SiO$_{2}$ (I$\bar{4}$) / non-SCC DFTB (tight binding) (remark: doubtful) / volume: 14.9 Å^3/atom [experiment: SiO2 (P3221): volume = 12.58 Å³/atom (298 K, diffraction)]
BaSrAg$_{4}$As$_{4}$ (I4$_{1}$/amd) / PET-OMAD-S (machine-learned potential) / volume: 22.1 Å^3/atom